crystal  symmetry  system  lab value  functional  remark  result
Er5Pt3  P63/mcm  -  -  r2SCAN  -  formation energy -1.14 eV/atom
Au3ScO6  P-3m1  -  -  r2SCAN+rVV10  -  net magnetic moment μ 0.00 μB per atom
GaAs on Ga3InAs3Sb at −1.5% strain, anion first, with Al–P pairs  -  -  -  VASP (LAK)  positive if it keeps its carrier in the second material  valence-band lineup 0.256 eV; CB offset 0.268 eV
BiBrCl6  C2  (11-2) surface  -  vdW-DF3-opt2  -  surface energy per unit area 0.14 J/m^2
Sc5Ga7O18  P31m  -  -  r2SCAN  -  volume per atom 10.8 Å3/atom
Mg2HfZrAs4  I-4m2  -  -  r2SCAN  -  formation energy -0.94 eV/atom
TlScSe2  R-3m  -  -  HSE06+D3  -  formation energy -1.45 eV/atom
V2CP MAX phase  -  -  -  r2SCAN+rVV10  -  net magnetic moment μ 0.00 μB per atom
PtHg4  Im-3m  (100) surface  -  PBE  -  work function 4.07 eV
ScMg3  P-3m1  -  -  r2SCAN  -  mass density 2.09 g/cm^3; decomposition energy (negative if stable) 33 meV/atom; cohesive energy E_c 2.29 eV/atom; DOS at E_F 0.53 per eV per atom
VNiSb  F-43m  -  -  r2SCAN  -  volume per atom 16.8 Å3/atom
elpasolite Cs2NaInF6  -  -  -  DD-r2SCANH with spin-orbit coupling  -  minimum direct energy gap less the fundamental gap with the dielectric-dependent hybrid DD-r²SCANH 0.00 eV
LuPaO4  P4/mmm  -  -  r2SCAN  -  mass density 10.33 g/cm^3; cohesive energy E_c 7.62 eV/atom
SnS (dopant: Na, doping density: 10^18.3/cm³, growth: 680 °C at anion share 1)  -  -  -  HSE (33% exact exchange) defect energies in mass action  -  log10 of the hole concentration in cm⁻³ 19.71; log10 of the compensating charge density in e/cm³ 15.32; log10 of the solubility limit in cm⁻³ 20.18; dopant supersaturation -0.474 eV
Er2MgCo2 (001) surface  Cmmm  -  -  RPBE  on the Er side of (001), with the saddle 0.65 eV below the gas  dissociative adsorption barrier of gas-phase N2 (RPBE) 0.00 eV
cubic Laves phase YNi2  -  -  volume 15.26 Å³/atom (diffraction)  r2SCAN  -  volume per atom 15.1 Å3/atom